r²SCAN gives ZrReSi in P-62m a formation energy of -0.8 eV per atom.

PBE predicts that Y3AlO6 in Cm (-2.4% biaxial strain in the (001) plane) has an average electron effective mass of 0.47 m_0.

PET-OMAD-S (machine-learned potential) gives rhombohedral ordered In₀.₅Al₀.₅Sb in R3m a bulk modulus B of 47 GPa.

SCAN gives cubic HfO₆Pb₂Zr in Fm-3m (in the unit cell of Pb₂HfTiO₆) a calculated lowest direct bandgap of 2.795 eV.

r²SCAN predicts that rhombohedral ClCu₃S₃Te in R3m (+3% biaxial strain in (0001), no Poisson relaxation) (remark: doubtful) has a hole conductivity effective mass (directional harmonic mean) of 0.666 m_0.

TPSS predicts that tetragonal CeGeNi₂Si in I4mm has a calculated band gap of 0.0 eV.

PET-OMAD-S (machine-learned potential) predicts that monoclinic GaN₈ScY₆ in P2/m (biaxial ε_∥ = +1.2%, (001) plane) has a ΔE vs. the undeformed cell of 4.307 meV/atom and an average in-plane stress (tensile positive) of 4.247 GPa.

MACE-MPA-0 (machine-learned potential) predicts that monoclinic NbSe₅Ta in Cm (uniaxially strained by -1.5% along [001]) has a ΔE vs. the undeformed cell of 0.363 meV/atom and a uniaxial stress σ (positive in tension) of -0.217 GPa.

vdW-DF-cx predicts that orthorhombic CoNiPt in Imm2 has a magnetic moment per atom of 0.9 μ_B/atom.

PBEsol gives CoCuAl5 in Cm (+1% biaxial strain in the (010) plane) an electronic DOS in a window of about ±0.2 eV centered on the Fermi energy of 0.446 states/eV per atom, a ΔE vs. the undeformed cell of 0.903 meV/atom and an average in-plane stress (tensile positive) of 1.362 GPa.

PBE+D3(BJ) gives LiCuInS3 in Imm2 a calculated band gap of 0.0 eV.

PBEsol predicts that rhombohedral S₄Se₃Zn₇ in R3m (biaxial ε_∥ = +1.6%, (0001) plane) has a hole conductivity effective mass (directional harmonic mean) of 0.352 m_0, a ΔE vs. the undeformed cell of 4.282 meV/atom and an average in-plane stress (tensile positive) of 2.211 GPa.

PBEsol predicts that tetragonal Be₂PtRu in P4/mmm has an a-axis length of 2.772 angstrom, a cell parameter along the c axis of 5.619 angstrom, a ρ_calc of 12.08 g/cm^3, an avg. NN distance r_NN of 2.398 angstrom, a shortest Be–X distance (X in the first shell) of 2.384 angstrom and a longest Be bond length in the first coordination shell of 2.906 angstrom.

PBEsol gives cubic Cu₈O₂SSe in F-43m (-3% biaxial strain in (001), no Poisson relaxation) (remark: doubtful) a ΔE vs. the undeformed cell of 19.32 meV/atom.

PBE+D3(BJ) gives Sb4S3Te3 in C2/m (at 1 GPa) a V/N of 28 Å3/atom.

vdW-DF-cx predicts that MgZn2O3 in Imm2 (at 10 GPa) has an average electron effective mass of 0.24 m_0.

PET-OMat-S (machine-learned potential) gives Ga2AlAs3 in R3 a C44 of 32.85 GPa, a ν_VRH of 0.240, a theoretical Vickers hardness (H_v, empirical model) of 5.860 GPa, a longitudinal wave velocity of the polycrystalline aggregate of 4.983 km/s, a S-wave velocity of the polycrystalline material of 2.916 km/s and a Debye characteristic temperature from elastic data of 335.0 K.

PET-OMat-S+D3(BJ) (machine-learned potential) gives monoclinic CrCuO₂ in C2/m a V/N of 11 Å3/atom. Experimentally, CrCuO2 (R-3m) has a volume of 10.91 Å³/atom (diffraction).

PBE gives monoclinic Ca₃Mn₂P₄Zn₂ in C2/m a magnetic moment per atom of 0.0 μ_B/atom.

PBEsol predicts that rhombohedral C₃Hf₂NZr₂ in R3m (uniaxial strain ∥ [0001]: +3%, transverse dimensions constant) has an electronic DOS in a window of about ±0.2 eV centered on the Fermi energy of 0.172 states/eV per atom, a ΔE vs. the undeformed cell of 15.76 meV/atom and a uniaxial stress σ (positive in tension) of 13.79 GPa.

PBE gives tetragonal HfO₈Si₂Sn in I-4m2 (biaxial ε_∥ = -2.4%, (001) plane) a V/N of 11 Å3/atom.

LAK predicts that orthorhombic PdSn in Pnma (biaxial ε_∥ = -1%, (100) plane) has an electronic DOS in a window of about ±0.2 eV centered on the Fermi energy of 0.217 states/eV per atom.

r²SCAN predicts that hexagonal Ba₃H₆N₂Se₁₂Sr in P-6 (at 8 gigapascals) has an a-axis length of 8.069 angstrom, a cell parameter along the c axis of 8.392 angstrom, a ρ_calc of 5.198 g/cm^3, an avg. NN distance r_NN of 1.866 angstrom, a shortest Ba–X distance (X in the first shell) of 3.147 angstrom and a longest Ba bond length in the first coordination shell of 3.640 angstrom.

GLLB-SC gives CuPt-type In₀.₅Al₀.₅P (biaxial ε_∥ = -3.6%, (0001) plane) an average electron effective mass of 0.32 m_0.

PET-OMat-S (machine-learned potential) gives monoclinic Cu₇Ni in C2/m a bulk modulus B of 152 GPa.

PBEsol predicts that rhombohedral ordered Mg₀.₅Zn₀.₅Se in R3m has a static k value of 9.

HSE06+D3(BJ) gives rhombohedral C₂SiTi in R3m (uniaxially strained by -0.8% along [0001]) a calculated band gap of 2.1 eV.

PBE predicts that NaLaHf2O6 in Amm2 has a calculated lowest direct bandgap of 3.993 eV.

PBEsol predicts that wurtzite BN has a Hill-averaged shear modulus G_H of 389.2 GPa, an E_Hill of 873.6 GPa, a C11 of 948.9 GPa, a C12 of 138.6 GPa and a C13 of 61.02 GPa. As measured, BN (cubic, F-43m) has a shear modulus of 409 GPa (isotropic average). As measured, BN (hexagonal, P63/mmc) has a Young's modulus of 35 GPa (ceramic, hot-pressed, perpendicular direction).

PBE gives orthorhombic BaO₆SrZr₂ in Pmm2 (remark: doubtful) a hole conductivity effective mass (directional harmonic mean) of 1.352 m_0.

PET-OMat-S (machine-learned potential) predicts that tetragonal ordered Na₀.₅Li₀.₅Cl in P4/mmm has a V/N of 20 Å3/atom.

r²SCAN+D4 gives trigonal AgCu in P3m1 (biaxial ε_∥ = -2.25%, (11-20) plane) an electronic DOS in a window of about ±0.2 eV centered on the Fermi energy of 0.270 states/eV per atom and a mean Fermi speed of 11.72 10⁵ m/s.